compound & symmetry & case & method & workfunction [eV] & expt. \\
\hline
MoTaS₂Se₂ & Pm & two-dimensional (2D) nanosheet, 2 layers thick & rev-vdW-DF2 & 5.9 & - \\
niobium diselenide & P6₃/mmc & two-dimensional (2D) nanosheet, 1 layer thick & r2SCAN+rVV10 & 5.7 & NbSe2 (P63/mmc): work function 5.9 eV \\